Calculations on N on O's site in KCuU2V2O12 (Pc) with the study of a defect (r2SCAN, against HSE06's band edges, with one trapped carrier's self-interaction removed) yield a defect formation energy for a midgap Fermi level, minimized over the allowed atomic chemical potentials of 3.26 eV. With PBE0, we obtain for Y7Bi3O10Cl10 (Pm) a net spin moment of 0.00 μB per atom. Calculations on La3SnN (P63/mmc) with DFT (r2SCAN) yield an E_f of -1.13 eV atom⁻¹. With DFT (r2SCAN), we obtain for a (001)-oriented Ba3V4O13 surface (C2/c) a surface energy σ of 0.55 J m⁻². With DFT (r2SCAN), we obtain for niobium digermanide (Fddd) a G-modulus of 99 GPa and a Young's modulus (Y) of 242 GPa. Calculations on thoreaulite (SnTa2O6) with hybrid DFT (HSE06) yield a calculated min. direct gap of 3.09 eV and a calculated band gap including spin-orbit coupling of 3.03 eV. Calculations on MgGa2SiP4 (Pmn21) with G₀W₀@r2SCAN yield a calculated direct–fundamental quasiparticle gap difference (G₀W₀, electron–hole interaction neglected) of 0.00 eV. With DFT (r2SCAN), we obtain for the (0001) surface of Sc2ZrTlP2S2 (R-3m) a r2SCAN-calculated energy of nondissociative adsorption of H2 of -0.06 eV. With r2SCAN+rVV10, we obtain for Ru4Ir6Sb11Te9 (P1) a G-modulus of 76 GPa and a Young's modulus (Y) of 190 GPa. With r2SCAN+U, we obtain for CuAl2O4 (P4122) a net spin moment of 0.00 μB per atom. With r2SCAN+rVV10, we obtain for ordered In0.875Al0.125As (C2) an average volume per atom of 27.3 Å³ per atom. Calculations on NiZnAs (P-42m) with DFT (r2SCAN) yield a density of 7.53 g/cm^3, an E_compound − E_competing phases of 68 meV per atom, an atomisation energy per atom of 3.19 eV atom⁻¹ and a DOS(E_F) of 0.35 per eV per atom. With DFT (r2SCAN), we obtain for the (10-10) surface of YFe3Si2 (P6/mmm) a surface energy σ of 1.99 J m⁻². With DFT (r2SCAN), we obtain for Mg9W12(OH)2S24Br16 (C2) an average volume per atom of 22.3 Å³ per atom. Experimentally, LiNb3O8 (P21/c) has a band gap of 3.89 eV (powder, optical absorption edge). Calculations on LiNb3O8 (P21/c) with hybrid DFT (HSE06) yield a calculated band gap of 4.64 eV. Calculations on Zr on Nb's site in Cu15TaNb4S20 (P-42m) with r2SCAN, against HSE06's band edges yield a depth ΔE of the deepest defect level from the closer of E_c and E_v of 0.18 eV, an acceptor transition level relative to the valence band maximum of 0.18 eV, a classical carrier capture barrier ΔE_b of 106.21 eV and an acceptor PL peak energy of 2.45 eV.